First-principles data

crystal & space group & system & measured & method & remark & result \\
\hline
Rb2NaP & P63/mmc & +1.5% biaxial strain in the (0001) plane, other dimensions held & - & HSE06 hybrid DFT & - & calculated energy gap 0.8 eV \\
hexagonal WC & - & +1.6% uniaxial deformation along [0001] & - & SevenNet-0 (machine-learned potential) & without LO-TO splitting & highest Γ-point phonon frequency 447 1/cm \\
MnAl & #221 & - & a = 2.98 Å (CsCl type); MnAl (τ (L1_0), P4/mmm): density = 5.2 g/cm³ & r2SCAN meta-GGA & - & unit-cell parameter a 3.037 angstrom; mass per unit volume 4.858 g cm⁻³; average nearest-neighbor distance 2.630 angstrom; smallest first-neighbour distance of aluminum 2.630 angstrom; longest center-to-vertex distance in the Al coordination polyhedron 2.630 angstrom \\
CuS & #186 & biaxial ε$_{∥}$ = -1.2%, (0001) plane & - & AM05 & - & DOS near E$_{F}$ (about ±0.4 eV) 0.765 states/eV per atom \\
BaZnGe & #194 & biaxial ε$_{∥}$ = +0.8%, (0001) plane & unstrained BaZnGe (P63/mmc): volume = 27.68 Å³/atom (diffraction) & MACE-MPA-0 (machine-learned potential) & - & volume per atom 29 Å³/atom \\
CaZnGa2Al & I-4m2 & +3% biaxial strain in the (001) plane, other dimensions held & - & HISS & without LO-TO splitting & highest Γ-point phonon frequency 262 1/cm \\
ordered BaS$_{0.2}$Se$_{0.8}$ & #71 & +1.6% uniaxial deformation along [010] & - & HSE06 hybrid DFT & - & calculated energy gap 2.9 eV \\
Pt$_{4}$CuAl$_{3}$ & #123 & - & - & optB86b-vdW & - & DOS near E$_{F}$ (about ±0.2 eV) 0.265 states/eV per atom \\
K$_{2}$LiAlH$_{6}$ & #225 & biaxial ε$_{∥}$ = +1.6%, (001) plane & - & DFT (PBEsol) & - & calculated minimum direct band gap 2.751 eV \\
MoN & #194 & pressure: 3 GPa & - & DFT (PBEsol) & - & electrical resistivity at 300 K 14 μΩ-cm \\
Pt$_{2}$CuZn & #123 & - & - & r2SCAN meta-GGA & - & in-plane ρ$_{0}$ × λ (⊥ c) 9.860 10⁻¹⁶ Ω m²; c-axis resistivity–mean free path product 9.243 10⁻¹⁶ Ω m² \\
Hf$_{2}$TiSe$_{5}$S & #8 & - & - & HSE06+D3(BJ) & - & calculated energy gap 0.7 eV \\
TaTiSi & #139 & - & - & DFT (PBEsol) & - & volume per atom 15 Å³/atom \\
ordered Sn$_{0.375}$Si$_{0.625}$ & #121 & - & - & vdW-DF3-opt2 & - & formation energy from the elements 0.1 eV/atom \\
TiZr2Si2 & P4/mbm & - & - & r2SCAN-L & - & DOS near E$_{F}$ (about ±0.2 eV) 0.983 states/eV per atom \\
Y$_{3}$LuO$_{6}$ & #156 & at the lattice parameters of La$_{3}$LuO$_{6}$ & - & DD-RSH-CAM & - & calculated minimum direct band gap 6.168 eV \\
ordered In$_{0.6}$Ga$_{0.4}$P$_{0.4}$Sb$_{0.6}$ & #160 & +0.5% uniaxial deformation along [0001] & - & r2SCAN meta-GGA & - & average strain perpendicular to the loading direction -0.116 % \\
hcp Cd & P63/mmc & at 1.5 GPa & - & PET-OMat-S (machine-learned potential) & doubtful: it relaxed to a cell whose proportions differ from the given one's by over 8%; without LO-TO splitting & highest Γ-point phonon frequency 121 1/cm \\
PdGa$_{2}$ & #140 & - & - & DFT (PBEsol) & - & volume per atom 16 Å³/atom \\
Rb$_{2}$ZrCl$_{6}$ & #148 & biaxial ε$_{∥}$ = +3.6%, (11-20) plane & unstrained Rb2ZrCl6 (Fm-3m): volume = 29.29 Å³/atom (diffraction) & rVV10 & - & volume per atom 30 Å³/atom \\
GaBP$_{2}$ & #115 & -0.8% uniaxial deformation along [100] & - & PET-OMat-S (machine-learned potential) & - & volume per atom 16 Å³/atom \\
GdRbO$_{2}$ & #166 & - & - & r2SCAN meta-GGA & - & calculated energy gap 0.9 eV \\
La$_{2}$RuTe & #166 & - & - & DFT (PBEsol) & without LO-TO splitting & highest Γ-point phonon frequency 145 1/cm \\
ordered In$_{1.5}$Al$_{0.5}$NAs & #5 & - & - & r2SCAN meta-GGA & - & avg. NN distance at the N site (4 neighbors) 2.136 angstrom \\